DFT results

At the GGA-PBEsol level, YAlO2S (P4mm) shows an electron effective mass of 0.45 electron masses. According to HSE06 hybrid DFT, Sn3TeSeI2 (No. 8) has a volume of 38 Å³ per atom. At the r2SCAN meta-GGA level, Mg4LaZn3 (No. 123) shows a density of states within about 0.2 eV of the Fermi level of 0.647 states/eV per atom. According to DFT-LDA, MgZnGe2As4 (No. 82) has a volume of 23 Å³ per atom. At the MACE-MPA-0 (machine-learned potential) level, MgZr3O (No. 221) shows a volume of 19 Å³ per atom. At the r2SCANh level, RbAuSe (No. 63) shows a computed band gap of 2.7 eV. At the OFR2 level, Na6S2Se (No. 139) (remark: doubtful) shows a hole mass (harmonic mean over directions) of 1.052 m_e. At the GGA-PBEsol level, LiTiIrSn (No. 216) (lattice parameters set to LiHfIrSn values) (remark: without LO-TO splitting) shows a highest zone-center phonon of 370 cm⁻¹. At the GGA-PBEsol level, Hf2MoC3 (No. 164) (remark: without LO-TO splitting) shows a highest zone-center phonon of 638 cm⁻¹. At the HSE06 hybrid DFT level, YZrN2 (No. 123) shows a density of states within about 0.2 eV of the Fermi level of 0.193 states/eV per atom and a mean Fermi velocity of 10.21 10⁵ m/s. At the GGA-PBEsol level, TlCu3O2 (No. 3) (remark: doubtful: the gap is so narrow that the bands may be crossed or inverted) shows a computed band gap of 0.0 eV. At the HSE06 hybrid DFT level, Nb5Pb (No. 65) (remark: without LO-TO splitting) shows a highest zone-center phonon of 236 cm⁻¹. At the GGA-PBEsol level, Li2IBr (No. 122) shows a mean electronic relative permittivity of 3.103, a long-wavelength refractive index (mean over directions) of 1.762 and a birefringence (extraordinary less ordinary index) of 0.004. According to mBEEF, NaRh3B (No. 191) has a volume of 14 Å³ per atom. According to HSE06 hybrid DFT, ScZrRh6 (No. 123) (remark: doubtful: it includes the strain energy of another functional's geometry) has a formation energy of -0.8 eV per atom. According to GGA-PBEsol, Mg2WPt3 (P4/mmm) has a phonon-limited resistivity at 300 K of 9 μΩ cm. According to PET-OMat-S (machine-learned potential), Ag2InSnSb2 (No. 160) (ε_[0001] = -2.25%, uniaxial) has a lowest optical phonon at the zone centre (negative if imaginary) of 25.88 cm⁻¹. According to PET-OMAD-S (machine-learned potential), Ti4Pt4SnSi3 (No. 215) has a bulk modulus of 163 GPa. At the rigid-ion Morse (force field) level, rhombohedral BaTiO3 (R3m) (-0.8% biaxial strain in the (11-20) plane) (remark: doubtful) shows an energy relative to the unstrained cell of 1.824 meV/atom and a mean in-plane stress, positive in tension of -2.861 GPa. According to r2SCAN meta-GGA, theta-Al2O3 (ε_[100] = +0.8%, uniaxial) (remark: without LO-TO splitting) has a highest zone-center phonon of 848 cm⁻¹. Experimentally, unstrained Al2O3 (corundum, R-3c) has a highest zone-centre phonon of 751 cm⁻¹ (ceramic, Raman backscattering). According to HSE06 hybrid DFT, ZrCu2Sn2 (No. 139) has a lowest optical phonon at the zone centre (negative if imaginary) of 46.33 cm⁻¹. At the HSE06 hybrid DFT level, SrMnSn (No. 129) shows a magnetic moment of 0.0 μB per atom. At the HSE06 hybrid DFT level, WPt3 (No. 123) shows a volume of 15 Å³ per atom. According to HSE06+D3(BJ), MgAlBF8 (No. 8) has a bulk modulus of 28 GPa. At the GGA-PBEsol level, Mg2Hg2ZnS5 (No. 160) shows a computed smallest direct gap of 0.511 eV. At the MACE-MPA-0+D3(BJ) (machine-learned potential) level, Sr2GeSiN4 (No. 82) (remark: without LO-TO splitting) shows a highest zone-center phonon of 848 cm⁻¹. At the r2SCAN meta-GGA level, V2Ni5Pd (No. 139) shows a formation energy of -0.1 eV per atom. According to r2SCAN meta-GGA, BaSI (No. 12) has a volume of 37 Å³ per atom. According to HISS, Y2Ir2Ga (No. 71) has a volume of 20 Å³ per atom. At the r2SCAN meta-GGA level, LaVO4 (No. 50) shows a shear modulus (Hill average) of 54.27 GPa, a Young's modulus (Hill average) of 143.1 GPa, a Poisson's ratio (Hill average) of 0.318, a longitudinal speed of sound in a polycrystal of 6.223 km/s and a transverse speed of sound in a polycrystal of 3.213 km/s. At the SevenNet-0 (machine-learned potential) level, Hf3Pb (No. 63) (remark: doubtful) shows a volume of 23 Å³ per atom. According to r2SCAN meta-GGA, RbCs2TeF (No. 123) has a formation energy of -1.9 eV per atom.